Calculated properties

Compound & Space group & System & Theory & Remark & Result & experiment \\
\hline
PtSr₂O₂S₂ & No. 44 & uniaxially strained by +1% along [001], zero transverse strain & GGA-PBE & - & mean nearest-neighbour (NN) spacing 2.292 angstrom; shortest O–neighbor distance in the first coordination shell 2.055 angstrom; maximum first-shell O–neighbour separation r_max 2.106 angstrom & - \\
BP & No. 187 & - & GGA-PBE & - & mean density of states in a window of roughly ±0.2 eV centred on EF 0.300 states/eV per atom; average Fermi velocity 15.00 10⁵ m/s & - \\
Ta₂FeScO₈ & No. 44 & lattice parameters set to ScAlTa₂O₈ values & GGA-PBE & - & mean nearest-neighbour (NN) spacing 1.974 angstrom; avg. NN distance at the Fe site (6 neighbors) 2.026 angstrom & - \\
Si₂N₂O & No. 36 & +2.4% strain applied along the [010] axis & GGA-PBE & - & unit cell dimension a 8.908 angstrom; b 5.681 angstrom; unit-cell parameter c 4.885 angstrom; mass density 2.692 g cm⁻³; mean nearest-neighbour (NN) spacing 1.677 angstrom; shortest N–neighbor distance in the first coordination shell 1.735 angstrom & Si2N2O (Cmc21): a = 8.891, b = 5.478, c = 4.83 Å (diffraction, on the paper's own axes); unstrained Si2N2O (sinoite, Cmc21): density 2.84 g/cm³ (calculated from X-ray cell) \\
AlGaNAs & No. 6 & - & GGA-PBEsol & - & atomic volume 16 A^3/atom & - \\
alpha-SnSe & Pnma & - & rev-vdW-DF2 & - & directionally averaged hole effective mass (harmonic mean) 0.422 m0 & hole mass 0.15 m_e (orthorhombic, distorted NaCl) \\
SnTaSr₂O₆ & No. 123 & - & revPBE+SOC & - & mean density of states in a window of roughly ±0.2 eV centred on EF 0.123 states/eV per atom & - \\
W4S7Se & Pm & - & PBE+D3(BJ) & - & atomic volume 18 A^3/atom & - \\
Sc & Fm-3m & - & MACE-MPA-0 (machine-learned potential) & - & atomic volume 25 A^3/atom & volume 23.41 Å³/atom (diffraction) \\
Al₂In₄P₃As₃ & No. 156 & - & SevenNet-l3i5 (machine-learned potential) & - & c44 25.58 GPa; ν_VRH 0.284; empirical Vickers hardness estimate 4.519 GPa; polycrystalline longitudinal sound velocity 4.739 km/s; isotropic aggregate VS 2.603 km/s; θD from elastic constants 291.5 K & - \\
WCSe & - & isolated sheet, both in-plane lattice constants changed by +1.5% & GGA-PBEsol & - & mean nearest-neighbour (NN) spacing 2.038 angstrom; separation of the outermost nuclei along the surface normal 3.988 angstrom; shortest C–neighbor distance in the first coordination shell 2.035 angstrom; maximum first-shell C–neighbour separation r_max 2.102 angstrom & - \\
GeSSe & - & sheet & r²SCAN & - & VBM depth below vacuum 5.9 eV & - \\
InBGaAl₂P₅ & No. 160 & - & GGA-PBEsol & - & ΔHf -0.2 eV/atom & - \\
WS₂ & - & isolated sheet, uniaxially strained by +1% along a shortest lattice vector, transverse dimensions unchanged & r²SCAN & - & elastic strain energy 1.273 meV/atom; 2D uniaxial stress σ (positive in tension) 1.509 N/m & - \\
TiN & - & -1% strain applied along the [001] axis & GFN1-xTB (tight binding) & without LO-TO splitting & highest Γ-point phonon frequency 315 1/cm & - \\
GaAlAs₂ & No. 46 & - & GGA-PBE & - & ΔE vs. P-4m2 order -0.440 meV/atom & - \\
SnInO₃Br & No. 47 & (001) in-plane biaxial strain of +0.8% & GGA-PBEsol & - & elastic strain energy 1.698 meV/atom; average in-plane stress (tensile positive) 2.281 GPa & - \\
GaP & No. 166 & - & SevenNet-0 (machine-learned potential) & - & atomic volume 21 A^3/atom & GaP (F-43m): volume 20.24 Å³/atom (diffraction) \\
PtZrSi & No. 216 & (001) in-plane biaxial strain of -1% & GGA-PBE & - & elastic strain energy 2.633 meV/atom; average in-plane stress (tensile positive) -2.095 GPa & - \\
Al₄Sr & No. 139 & - & PET-OMat-S (machine-learned potential) & - & atomic volume 22 A^3/atom & - \\
SnHfZn₂O₆ & No. 146 & (0001) in-plane biaxial strain of -1% & GGA-PBEsol & - & atomic volume 11 A^3/atom & - \\
MoW₂O₉ & No. 65 & (001) in-plane biaxial strain of -0.8% & GGA-PBEsol & - & atomic volume 15 A^3/atom & - \\
TiSiO₄ & No. 63 & - & SevenNet-0 (machine-learned potential) & - & ΔHf -2.8 eV/atom & - \\
hexagonal FeTe & No. 194 & initially P63/mmc & GGA-PBEsol & - & mean density of states in a window of roughly ±0.4 eV centred on EF 0.912 states/eV per atom; spin polarization around the Fermi energy -19.85 %; largest local magnetic moment (spin contribution) 1.504 μ_B & FeTe (P4/nmm): ordered moment 2.3 μB (for Fe, approximate) \\